First-principles data

| formula | space group | measured | method | result |
|---|---|---|---|---|
| cubic Ba6In2N | Fm-3m | - | r2SCAN | interband part of Im ε(ω) at a photon energy of 3 eV 6.6; interband part of Im ε(ω) at a photon energy of 5 eV 2.5 |
| monoclinic C9H12BNO4 | P21 | - | r2SCAN+rVV10 shifted to the HSE06 gap | refractive index n (λ → ∞) 1.75; high-frequency dielectric constant ε∞ 3.08; refractive index n (λ = 589 nm) 1.79; optical anisotropy Δn in the long-wavelength limit 0.229; birefringence at 589 nm 0.261; V-number 27 |
| FeAgSn4 | I4/mcm | - | r2SCAN | g(EF) 0.30 per eV per atom |
| trigonal Li2SrSe2 | P-3m1 | - | r2SCAN | average electron effective mass 0.63 m0 |
| tetragonal Ba2OSe | P4/nmm | - | r2SCAN+rVV10 | n(Ba 5p) per atom summed over filled states 5.9; occupied Ba 5p band centre relative to the VBM -11.51 eV; n(O 2p) per atom summed over filled states 5.4; occupied O 2p band centre relative to the VBM -1.30 eV; n(Se 4p) per atom summed over filled states 5.4; occupied Se 4p band centre relative to the VBM -0.73 eV |
| tetragonal Sr2Pd4GaAs3 | P-4m2 | - | r2SCAN | interband part of Im ε(ω) at a photon energy of 0.5 eV 75; interband part of Im ε(ω) at a photon energy of 0.75 eV 36; interband part of Im ε(ω) at a photon energy of 1 eV 26; interband part of Im ε(ω) at a photon energy of 1.25 eV 16; interband part of Im ε(ω) at a photon energy of 1.5 eV 19; interband part of Im ε(ω) at a photon energy of 2 eV 9.9 |
| monoclinic Ni3TeO6 | P21/c | - | r2SCAN+U | energy separation to the next valence band of the same spin 0.01 eV |
| monoclinic RbAuBrCl2 | C2/m | - | r2SCAN + spin-orbit coupling | VB spin splitting 0.00 meV; valence-band linear Rashba/Dresselhaus spin-splitting coefficient 0.00 eV Å; spin-orbit-induced spin splitting in the conduction band 0.00 meV; conduction-band spin-splitting coefficient α 0.00 eV Å |
| monoclinic AgInW2O8 | C2/c | - | r2SCAN shifted to the HSE06 gap | direct absorption onset at α = 1 μm⁻¹ 3.38 eV; calculated absorption onset energy minus bandgap 0.09 eV; direct absorption onset at α = 10 μm⁻¹ 3.79 eV; optical absorption coefficient for vertical transitions at a wavelength of 589 nm 0.00 per μm; maximum theoretical PV efficiency for a 0.5-micrometer-thick absorber (direct absorption only) 1.7 % |
| PdF2-type NiF2 | - | NiF2 (rutile with small orthorhombic distortion below TN, P42/mnm): ordered moment = 1.96 μB (single crystal, for Ni, 10 K, high-energy nonresonant magnetic x-ray diffraction) | HSE06 | highest Ni on-site moment magnitude within atom-centered spheres 1.77 μB |
| Zr5TiRu4 | P4/mmm | - | r2SCAN | average QTAIM charge of Zr 1.30 e; average QTAIM charge of Ti -0.02 e; average QTAIM charge of Ru -1.62 e |
| monoclinic NiAu2GaO6 | C2/c | - | r2SCAN+U | conduction-band density-of-states effective mass 3.6 m0; effective density of states in the conduction band at 300 K 1.7e+20 cm^-3; CB1–CB2 separation within the CBM spin channel 0.00 eV; hole eff. mass 2.8 m0; m*_DOS,h 5.5 m0; NV (300 K) 3.2e+20 cm^-3 |
| rhombohedral Cu3Pd3Te8 | R-3m | - | r2SCAN+rVV10 | density of states at the Fermi energy including spin-orbit interaction 0.62 per eV per atom |
| tetragonal Fr2AgBr5 | I4mm | - | r2SCAN+rVV10 | mn* parallel to the (001) plane 2.9 m0; electron effective mass along the c axis 48 m0 |
| monoclinic Ac2MgSnS6 | P21/c | - | r2SCAN | EFG Vzz (Mg) 0.87 ×10²¹ V/m²; Mg quadrupolar asymmetry parameter ηQ 0.16; size of the Mg NMR quadrupolar coupling CQ 4.19 MHz; maximum magnesium nuclear quadrupole resonance (NQR) frequency 1.25 MHz; EFG Vzz (Ac) -13.3 ×10²¹ V/m²; Ac quadrupolar asymmetry parameter ηQ 0.32 |
| cubic BaOsGa3 | Pm-3m | - | r2SCAN | g(EF) 0.37 per eV per atom |
| tetragonal Ta2VAu2 | I4/mmm | - | r2SCAN | average QTAIM charge of Ta 0.63 e; average QTAIM charge of V 0.42 e; average QTAIM charge of Au -0.84 e |
| tetragonal BaMnAsF | P4/nmm | - | GW (G₀W₀@r2SCAN) | calculated E_gap 1.84 eV |
| orthorhombic Mg3RhIn2 | Cmmm | - | r2SCAN | g(EF) 0.38 per eV per atom |
| tetragonal Pd3Pt2Cu | P4/mmm | - | r2SCAN | μ_Pt 0.29 μB; μ_Cu 0.04 μB |
| triclinic KAgBr6 | P-1 | - | r2SCAN+rVV10 shifted to the HSE06 gap | calculated absorption onset energy minus bandgap 0.08 eV; direct absorption onset at α = 10 μm⁻¹ 2.59 eV; optical absorption coefficient for vertical transitions at a wavelength of 589 nm 1.0 per μm; maximum theoretical PV efficiency for a 0.5-micrometer-thick absorber (direct absorption only) 19.2 % |
| orthorhombic Y2Pt5Cu5 | Pmmm | - | r2SCAN | unscreened Drude plasma energy 4.60 eV; lowest unscreened intraband plasma energy over electric-field directions 4.12 eV; localized surface plasmon resonance quality factor −ε1/ε2 at 633 nm 0.51; solar energy absorption of an opaque layer 35 %; visible light transmittance of a 10 nm film 28 %; width of the hyperbolic region 0.00 eV |
| TiS2I2 | C2/m | - | r2SCAN+rVV10 | volume per atom 28.9 A^3/atom |
| triclinic Ag4NiF7 | P-1 | - | r2SCAN+U | average Bader volume per Ag atom 17.1 Å^3; average Bader volume per Ni atom 8.2 Å^3; average Bader volume per F atom 12.0 Å^3 |